Computed values

HSE predicts that T′-La2CuO4 [I4/mmm, tetragonal] (biaxially strained by +3% in the (110) plane, cell otherwise fixed) (remark: without LO-TO splitting) has a highest Γ-point phonon frequency of 477 cm^-1. When unstrained La2CuO4 (Cmce) is measured, the highest zone-centre phonon is 684 cm⁻¹ (10 K, infrared reflectance with Kramers-Kronig analysis).

GGA-PBEsol predicts that LaRh2Zn3 [P6/mmm] has a V/N of 17.0 A^3/atom.

r²SCAN gives Ca2PtPd [Fm-3m] a V/N of 21.0 A^3/atom.

PET-MAD-S 1.6 (machine-learned potential) predicts that triclinic Cu2TlAlS3Se [P1, triclinic] has a bulk elastic modulus of 70 GPa.

PET-OMAD-S (machine-learned potential) predicts that monoclinic ordered SnS0.75Te0.25 [C2/m, monoclinic] has a V/N of 25.4 A^3/atom.

GGA-PBEsol gives orthorhombic MoNi2 [Cmcm, orthorhombic] a bulk elastic modulus of 260 GPa.

MACE-MPA-0 (machine-learned potential) gives orthorhombic TaW2Ti [Imm2, orthorhombic] a bulk elastic modulus of 232 GPa.

DD-RSH-CAM predicts that monoclinic MgGeP2O8 [C2/m, monoclinic] has a theoretical band-gap energy of 8.07 eV.

rev-vdW-DF2 gives NbFe4Pd [F-43m] a V/N of 12.5 A^3/atom.

r²SCAN gives TiVMo2O6 [R3] (+2.4% biaxial strain in the (0001) plane) (remark: doubtful: the cells may be in different spin or electronic states, so their differences needn't come from the stated change) a V/N of 10.8 A^3/atom.

GGA-PBEsol gives rhombohedral LiIrAs2O6 [R3, rhombohedral] a CBM effective mass of 0.82 m_e.

r²SCAN+SOC gives trigonal Li3CeBi2 [P-3m1, trigonal] (-0.75% (10-10) biaxial strain) a theoretical band-gap energy of 0.00 eV.